First-principles data

crystal	symmetry	system	expt.	theory	remark	result
MgGeNBi	P3m1	-	-	MACE-MPA-0 (machine-learned potential)	-	formation energy per atom -0.13 eV/atom
InMnVO6	P42nm	-	-	r2SCAN	-	net spin moment 0.33 μ_B/atom
WMo3Te8	Imm2	-	-	rev-vdW-DF2	-	calculated direct gap Eg,dir 0.920 eV
MnFeCoNi	Pmm2	+1.6% biaxial strain in the (001) plane, other dimensions held	-	PBEsol	-	near-Fermi-level density of states (DOS, window half-width ≈ 0.2 eV) 1.247 states/eV per atom; average band velocity magnitude at EF 2.219 10⁵ m/s; electron spin polarization in an energy window around EF 32.92 %; largest single-site spin moment (m_max) 2.207 Bohr magnetons; avg. in-plane stress (+ = tension) 9.188 GPa
MgNiFe4O8	R3m	-	-	PBE	-	cell volume per atom 10.7 Å3/atom
Ga4PAs3	Pc	-	GaP0.25As0.75 (alloy, F-43m): electron mass 0.15 m_e (5.7e+18 carriers per cm³, 300 K, n-type, reflectivity and Faraday rotation)	PW91	-	electron band mass 0.03 mₑ
anatase-type tin dioxide	I41/amd	biaxial ε∥ = +2.4%, (001) plane	unstrained SnO2 (rutile, P42/mnm): band gap 3.59 eV	GW (G0W0 from PBE)	-	calculated direct gap Eg,dir 3.368 eV
nickel disilicide	Fm-3m	-	-	CHGNet 0.3.0 (machine-learned potential)	without LO-TO splitting	highest-frequency Γ mode without LO–TO splitting 57 cm⁻¹
t-zirconia	-	-	density 6.1 g/cm³ (tetragonal), a = 3.596, c = 5.177 Å (diffraction)	PBEsol	-	crystal density 6.194 g/cm^3; mean NN distance 2.068 Å; length of lattice vector a 3.576 Å; unit-cell edge length c 5.166 Å; minimum distance from Zr to any other atom 2.068 Å
molybdenum trioxide-II	-	-	MoO3 (orthorhombic alpha-MoO3, Pnma): band gap 3.2 eV	HSE06@PBE	-	calculated E_gap 3.44 eV
CoNi4Si10	I4/mmm	biaxial ε∥ = +2%, (001) plane	-	LDA	-	near-Fermi-level density of states (DOS, window half-width ≈ 0.4 eV) 0.252 states/eV per atom
WMoS2Te2	-	two-dimensional (2D) nanosheet, ε_biax = +2% in plane	-	r2SCAN	-	electron band mass 0.40 mₑ
HfTi3O8	Pmmm	-	-	r2SCAN	-	formation energy per atom -3.46 eV/atom
Ga5AlSb6	C222	-	-	PBEsol	doubtful: it includes the strain energy of another functional's geometry	formation energy per atom -0.10 eV/atom
RuMnCoSi	F-43m	-	-	r2SCAN	-	formation energy per atom -0.48 eV/atom
MgHgCl4	P-4m2	at 2 GPa	-	B3LYP	-	calculated direct gap Eg,dir 3.902 eV